First-principles data

We ran DFT-PBEsol on the cobalt germanide CoGe in Pm3̄m, no. 221 and found that its magnetic moment is 0.3 μB/atom.
We ran PET-OMAD-S (machine-learned potential) on the tungsten carbide W₂C in P3̄1m, no. 162 and found that its V/N is 12 Å3/atom.
When the lead iron bismuth oxide Pb₂FeBiO₆ in P4/mmm, no. 123 is calculated with LAK, the max. atomic spin moment ms is 3.860 μ_B.
When ordered Sn₀.₅Si₀.₅O₂ in P2, no. 3 (-0.8% equibiaxial strain in (100)) is calculated with DFT-PBEsol, the strain energy Es is 0.402 meV/atom and the half-trace of the in-plane stress tensor (compression negative) is -0.410 GPa.
We ran MACE-MPA-0 (machine-learned potential) on the Fe-Ag compound FeAg in P4/mmm, no. 123 (keeping the FePt lattice) (remark: without LO-TO splitting) and found that its maximum zone-center phonon frequency (no LO-TO splitting) is 266 cm-1.
When the indium yttrium oxide InYO₃ in P3m1, no. 156 is calculated with mBJ (remark: doubtful), the hole conductivity effective mass (directional harmonic mean) is 1.436 m_e.
We ran DFT-PBEsol on a sheet of Sb2S3 (+4.8% uniaxial strain along a shortest lattice vector) and found that its calculated energy gap is 0.3 eV.
When the yttrium scandium gallium nitride YScGaN₃ in Imm2, no. 44 (keeping the YScAlN₃ lattice) is calculated with SCAN, the conduction-band effective mass is 0.37 m_e.
We ran PET-OMAD-S (machine-learned potential) on La2O2Se in P-3m1 (+0.5% biaxial strain in the (10-10) plane) and found that its V/N is 20 Å3/atom. When unstrained La2O2Se (P-3m1) is measured, the volume is 20.44 Å³/atom (diffraction).
When the Ni-Au-Ag-In compound NiAuAg₆In₄ in Cm, no. 8 (-2% equibiaxial strain in (010)) is calculated with DFT-r2SCAN, the distance from indium to the furthest atom in its first coordination sphere is 3.237 Å and the relative change in the (010) interplanar spacing is 2.156 %.
When hexagonal WSi₂ in P6₂22, no. 180 ((101̄0) in-plane biaxial strain of +2.25%, no out-of-plane cell relaxation) is calculated with DFT-r2SCAN, the strain energy Es is 23.78 meV/atom and the half-trace of the in-plane stress tensor (compression negative) is 12.07 GPa.
We ran LDA (VWN) on cubic CsPbBr3 in Pm-3m and found that its calculated Eg^dir is 1.390 eV.
We ran HSE06+D3(BJ) on LiAgSiSe3 in Cc (at 6 GPa) and found that its calculated Eg^dir is 1.189 eV.
We ran DFT-r2SCAN on NbW2Ge3Si3 in I4mm (+2% biaxial strain in the (100) plane, other dimensions held) and found that its density of states within about 0.2 eV of the Fermi energy is 0.242 states/eV per atom and its half-trace of the in-plane stress tensor (compression negative) is 8.390 GPa.
We ran DFT-r2SCAN on Li2ReNi3O8 in R-3m and found that its max. atomic spin moment ms is 1.390 μ_B.
We ran DFT (LDA) on MoNbSe₃Te in P3m1, no. 156 (-1.6% equibiaxial strain in (0001)) and found that its density of states within about 0.2 eV of the Fermi energy is 0.783 states/eV per atom, its strain energy Es is 6.994 meV/atom and its half-trace of the in-plane stress tensor (compression negative) is -2.873 GPa.
We ran MEAM (force field) on the Pd-Ni compound PdNi₇ in Pmmm, no. 47 (-0.75% equibiaxial strain in (001)) and found that its V/N is 11 Å3/atom.
We ran SevenNet-l3i5 (machine-learned potential) on Cd4SSeTe2 in P3m1 (P3m1 order with 30% unlike pairs) and found that its bulk modulus B0 is 38 GPa.
We ran PET-OMat-S (machine-learned potential) on WMoAl10 in P312 (remark: without LO-TO splitting) and found that its maximum zone-center phonon frequency (no LO-TO splitting) is 392 cm-1.
We ran PET-MAD-S 1.6 (machine-learned potential) on Cu₂NI in I4̄m2, no. 119 and found that its Hill shear modulus is 12.72 GPa, its modulus of elasticity (Hill average) is 36.07 GPa, its polycrystalline Poisson's ratio ν (Hill average) is 0.418, its longitudinal wave velocity of the polycrystalline aggregate is 4.019 km s⁻¹, its polycrystalline shear wave velocity is 1.506 km s⁻¹ and its Debye temperature (elastic) is 187.9 K.
When ordered WS₀.₅Se₁.₅ in Pmn2₁, no. 31 ((001) in-plane biaxial strain of -2.25%, no out-of-plane cell relaxation) is calculated with PBE+D3(BJ) (remark: doubtful), the average ε∞ is 12.98 and the long-wavelength index of refraction (isotropic average) is 3.603.
We ran PET-MAD-S 1.6 (machine-learned potential) on Hf₂N₂O in I4/mmm, no. 139 (at 4.5 GPa) and found that its V/N is 17 Å3/atom.
When CuPt-ordered GaAlAs2 in R3m (-1% biaxial strain in the (0001) plane) is calculated with DFT-PBE, the wavenumber of the lowest-lying optical phonon at the Brillouin zone centre (negative if imaginary) is 66.14 cm-1.
We ran DFT-PBE on NiRbP₃O₉ in R3, no. 146 and found that its magnetic moment is 0.1 μB/atom.